{"compound": "BaSrAl2Ga2O8", "space_group": "P-3", "method": "r²SCAN", "static dielectric constant": 13.7}
{"compound": "Bi1 Lu1 O6 Sr2", "space_group": "No. 12", "method": "GGA-PBEsol", "static dielectric constant": 27.4}
{"compound": "C2 O6 Sr1 Zn1", "space_group": "No. 148", "system": "(10-10)-plane biaxial strain: +1.5%, cell clamped out of plane", "method": "r²SCAN", "static dielectric constant": 11.3}
{"compound": "Mg5OTe4", "space_group": "I-4m2", "method": "r²SCAN", "static dielectric constant": 9.6}
{"compound": "Al2 As2 B1 Sb1", "space_group": "No. 44", "method": "GGA-PBEsol", "static dielectric constant": 12.6}
{"compound": "GaAl3N4", "space_group": "Pmn21", "method": "GGA-PBEsol", "static dielectric constant": 9.1}
{"compound": "Cd3 Mg2 S4 Se1", "space_group": "No. 8", "method": "GGA-PBEsol", "static dielectric constant": 8.5}
{"compound": "Ge1 Li2 Se2 Te1", "space_group": "No. 44", "method": "r²SCAN", "static dielectric constant": 8.2}
{"compound": "Be2 Cd1 S2 Se1", "space_group": "No. 44", "system": "+1.6% [100] uniaxial strain, lateral dimensions fixed", "method": "r²SCAN", "static dielectric constant": 9.0}
{"compound": "Cl4 I2 Rb2 Te1", "space_group": "No. 87", "method": "GGA-PBEsol", "static dielectric constant": 8.0}
{"compound": "InGaS2", "space_group": "C2", "method": "GGA-PBEsol", "static dielectric constant": 23.0}
{"compound": "Au1 La2 Li1 O2 Te2", "space_group": "No. 115", "system": "ε_biax = +1.5% in the (001) plane", "method": "r²SCAN", "static dielectric constant": 22.3}
{"compound": "Bi1 O4 Sb1", "space_group": "No. 36", "method": "r²SCAN", "static dielectric constant": 44.1, "experiment": "Bi1 O4 Sb1 (C2/c): static permittivity = 19.3 (powder, microwave dielectric measurement)"}
{"compound": "Ag2 Ca1 S2", "space_group": "No. 164", "method": "GGA-PBEsol", "remark": "doubtful", "static dielectric constant": 15.7}
{"compound": "Hg1 P2", "space_group": "No. 33", "system": "uniaxial [001] strain of -1.5%", "method": "GGA-PBEsol", "static dielectric constant": 16.1}
{"compound": "Na1 O2 Y1", "space_group": "No. 194", "system": "uniaxial [11-20] strain of +2%", "method": "r²SCAN", "static dielectric constant": 14.8}